{"formula": "BaMg2(PO4)2", "sg": "R-3", "xc": "r²SCAN", "cell volume per atom [Å³ per atom]": 12}
{"formula": "Rb2CuNi3F12", "sg": "R-3m", "xc": "r²SCAN+U", "cell volume per atom [Å³ per atom]": 14}
{"formula": "K3Hg2CdF9", "sg": "P-3m1", "xc": "r²SCAN", "cell volume per atom [Å³ per atom]": 18}
{"formula": "SrMg2Ag3", "sg": "P6/mmm", "xc": "r²SCAN", "cell volume per atom [Å³ per atom]": 23}
{"formula": "Mg3MnI8", "sg": "R-3m", "xc": "r²SCAN+U+rVV10", "cell volume per atom [Å³ per atom]": 34}
{"formula": "Sc2NiPtAs2", "sg": "Pm", "xc": "r²SCAN", "cell volume per atom [Å³ per atom]": 18}
{"formula": "HfPt6Zn", "sg": "P4/mmm", "xc": "r²SCAN", "cell volume per atom [Å³ per atom]": 15}
{"formula": "Li7CrN4", "sg": "P42/nmc", "xc": "r²SCAN", "cell volume per atom [Å³ per atom]": 9}
{"formula": "Y3ScAs4", "sg": "Cmmm", "xc": "r²SCAN", "cell volume per atom [Å³ per atom]": 24}
{"formula": "La2FeSi", "sg": "R3m", "xc": "r²SCAN+rVV10", "cell volume per atom [Å³ per atom]": 28}
{"formula": "CoMnO4", "sg": "Pmc21", "xc": "r²SCAN+U+rVV10", "cell volume per atom [Å³ per atom]": 10}
{"formula": "PdAgZn3", "sg": "P21/m", "xc": "r²SCAN", "cell volume per atom [Å³ per atom]": 15}
{"formula": "Tm2Ni2Al", "sg": "Immm", "xc": "r²SCAN", "cell volume per atom [Å³ per atom]": 18}
{"formula": "HgTh2N2", "sg": "I4/mmm", "xc": "r²SCAN", "cell volume per atom [Å³ per atom]": 22}
{"formula": "Mg2Cu", "sg": "Fddd", "xc": "r²SCAN", "cell volume per atom [Å³ per atom]": 18, "measured": "volume = 18.22 Å³/atom (diffraction)"}
{"formula": "UMoB4", "sg": "Pbam", "xc": "r²SCAN", "cell volume per atom [Å³ per atom]": 11}
{"formula": "Y2Zn16In", "sg": "R3m", "xc": "r²SCAN", "cell volume per atom [Å³ per atom]": 16}
{"formula": "La2RuGe2", "sg": "C2/m", "xc": "r²SCAN", "cell volume per atom [Å³ per atom]": 24}
{"formula": "Ba3MgGa4", "sg": "Pmmn", "xc": "r²SCAN", "cell volume per atom [Å³ per atom]": 31}
{"formula": "Sc3Zn9Al2", "sg": "Immm", "xc": "r²SCAN", "cell volume per atom [Å³ per atom]": 16}
{"formula": "HfCo2SiC", "sg": "Cmcm", "xc": "r²SCAN", "cell volume per atom [Å³ per atom]": 12}
{"formula": "Pd5SbP", "sg": "P4/mmm", "xc": "r²SCAN", "cell volume per atom [Å³ per atom]": 16}
{"formula": "KGaZrBr6", "sg": "P-31c", "xc": "r²SCAN+rVV10", "cell volume per atom [Å³ per atom]": 34}
{"formula": "CoIr2Te6", "sg": "C2/m", "xc": "r²SCAN", "cell volume per atom [Å³ per atom]": 24}